| formula | symmetry | system | theory | remark | result | measured |
|---|---|---|---|---|---|---|
| Ba₄Cu₂O₄IClBr₂ | Amm2 | - | r²SCAN | - | mean interatomic distance between iodine and its 5 nearest neighbouring atoms 3.539 angstrom | - |
| CaLa₂RhS₄O₂ | P-1 | - | r²SCAN | - | DOS near EF (about ±0.4 eV) 0.342 states/eV per atom | - |
| Ga₃Al₂N₄P | Cm | Mg on the Al site (Mg_Al) (site 1 of 2), 1 in every 6 substituted | r²SCAN+D3(BJ)-ATM | doubtful | net spin magnetic moment per cell 0.333 Bohr magnetons; largest local spin magnetic moment μ_spin 0.067 Bohr magnetons | - |
| Nb₂SnO₆ | C2/c | - | PBEsol | - | heat of formation -2.44 eV atom⁻¹ | - |
| La2Cu2O5 | Pbam | Ge substituting for Cu, 1 in 8 | r²SCAN | - | unit-cell parameter a 5.461 angstrom; b 10.55 angstrom; unit-cell edge length c 3.925 angstrom; mean dopant-site bond length (CN = 4) 1.825 angstrom; lattice volume change on a per-atom basis 1.646 % | - |
| In4Te2SeS | R3m | Sn substituting for In (site 1 of 4), 1 in 16 | r²SCAN+D3(BJ) | - | substitution energy 1.25 eV | - |
| Pb₇SnS₆Se₂ | P-1 | Ge on the Pb site (Ge_Pb) (next to 5 S and 1 Se), 1 in every 14 substituted | HSE06 | doubtful: the cells may differ in a second way, such as a distortion that only some of them made, so their differences needn't come from the stated change | calculated maximum gap around the Fermi energy 1.036 eV; calculated electronic gap between occupied and empty levels 1.036 eV | - |
| In2Al2N3P | Pm | neutral In-on-P antisite (next to 2 Al and 2 In), 32-atom cell | PBEsol | - | DOS near EF (about ±0.4 eV) 0.111 states/eV per atom | - |
| HfVSi₂O₇ | C2 | Se on the O site (Se_O) (site 1 of 4), 1 in every 21 substituted | PBEsol+DMFT | - | largest long-lived d-shell local moment in the paramagnetic state 2.945 Bohr magnetons; max. instantaneous d moment 3.007 Bohr magnetons | - |
| LaHfAu₂Ga₂ | P-6m2 | (11-20) slab, film 4.4 angstroms in thickness | HSE06 | - | work function φ 4.09 eV | - |
| 3R-AgInO₂ | - | - | revM11 | - | calculated maximum gap around the Fermi energy 7.280 eV; calculated electronic gap between occupied and empty levels 7.280 eV | optical gap 2.1 eV (from a Tauc plot, at an unstated temperature, by diffuse reflectance, on a powder) |
| Zn₃S₂Se | P3m1 | As on the Se site (As_Se), 1 in every 4 substituted | PBEsol+D3(BJ)+U | doubtful: the moment doesn't fit the electron count, so bands are partly filled on this k-mesh | net spin magnetic moment per cell 0.554 Bohr magnetons; largest local spin magnetic moment μ_spin 0.143 Bohr magnetons | - |